Calculated properties

yttrium iridium oxide (Y2IrO5) (P-1, No. 2)
functional: r²SCAN
average volume per atom: 13.2 Å³/atom

strontium rhodium oxide (Sr2RhO5) (Pna21, No. 33)
functional: r²SCAN
average volume per atom: 13.4 Å³/atom

FeScGeSe5 (Cm)
functional: r²SCAN+rVV10
average volume per atom: 26.1 Å³/atom

AgBiTe2 (silver bismuth telluride) (R-3m, No. 166)
functional: r²SCAN+rVV10
average volume per atom: 29.0 Å³/atom
experimental value: AgBiTe2 (P-3m1): volume 29.89 Å³/atom (diffraction)

rhodium molybdenum telluride (RhMo2Te4) (P-1, No. 2)
functional: HSE06+D3
average volume per atom: 22.9 Å³/atom

CuInO(AsO4) (Pnnm)
functional: r²SCAN+rVV10
average volume per atom: 13.9 Å³/atom

Mn9Ir4Pd7 (P4/m)
functional: r²SCAN
average volume per atom: 14.3 Å³/atom

magnesium manganese ruthenium nitride (Mg2MnRuN4) (P-1, No. 2)
functional: r²SCAN
average volume per atom: 9.4 Å³/atom

copper zirconium nitride (CuZr2N3) (P63/mcm, No. 193)
functional: r²SCAN
average volume per atom: 12.5 Å³/atom

Al2RuMoSe6 (P-1), no spin
functional: r²SCAN+rVV10
average volume per atom: 22.1 Å³/atom

ThCr2Si2-type Ru2BaAs2
functional: r²SCAN
average volume per atom: 21.5 Å³/atom

PbSb2Te4 (C2/m, No. 12), without spin polarization
functional: r²SCAN
average volume per atom: 36.9 Å³/atom

AgZnBSe3 (Cc)
functional: r²SCAN+rVV10
average volume per atom: 20.2 Å³/atom

KMgH3 (potassium magnesium hydride) (Pm-3m, No. 221)
functional: r²SCAN
average volume per atom: 12.7 Å³/atom
experimental value: volume 13.04 Å³/atom (diffraction)

Fe2NiSiO6 (Pbca, No. 61)
functional: r²SCAN+U
average volume per atom: 11.0 Å³/atom

Sc3VO6 (R-3)
functional: r²SCAN+U
average volume per atom: 11.5 Å³/atom

In2AsN (Pna21, No. 33)
functional: r²SCAN+rVV10
average volume per atom: 20.8 Å³/atom

zirconium vanadium oxide (ZrV2O5) (Cc, No. 9)
functional: r²SCAN+U
average volume per atom: 10.9 Å³/atom

MoMnC (Pna21)
functional: r²SCAN
average volume per atom: 11.7 Å³/atom

GeMoO5 (Pnma)
functional: r²SCAN+rVV10
average volume per atom: 13.6 Å³/atom

nickel tungsten oxide (NiW2O7) (C2/m, No. 12)
functional: r²SCAN+U+rVV10
average volume per atom: 14.8 Å³/atom

NbAlZnMgO6 (R3, No. 146)
functional: r²SCAN
average volume per atom: 10.1 Å³/atom

Tc3HfCu3CaO12 (P1, No. 1)
functional: r²SCAN+U
average volume per atom: 11.5 Å³/atom

MgSb2S4 (Pbam, No. 55)
functional: r²SCAN+rVV10
average volume per atom: 26.8 Å³/atom

silver titanium sulfide (Ag5TiS4) (P-1, No. 2)
functional: r²SCAN+rVV10
average volume per atom: 18.6 Å³/atom

barium strontium titanium fluoride (BaSrTiF6) (P21, No. 4)
functional: r²SCAN+U
average volume per atom: 16.3 Å³/atom

copper magnesium chromium telluride (CuMgCrTe3) (P3m1, No. 156)
functional: r²SCAN+rVV10
average volume per atom: 23.9 Å³/atom

SrInO4N (P21/c, No. 14)
functional: r²SCAN
average volume per atom: 13.8 Å³/atom

strontium germanide (Sr6Ge) (P-3m1, No. 164)
functional: r²SCAN
average volume per atom: 52.6 Å³/atom

silver cobalt indium telluride (AgCo2InTe6) (P21, No. 4)
functional: r²SCAN+rVV10
average volume per atom: 26.6 Å³/atom

RuCoLaBaO6 (P-1, No. 2)
functional: r²SCAN+U
average volume per atom: 13.1 Å³/atom

yttrium gallium germanide (YGa3Ge) (P-1, No. 2)
functional: r²SCAN
average volume per atom: 19.7 Å³/atom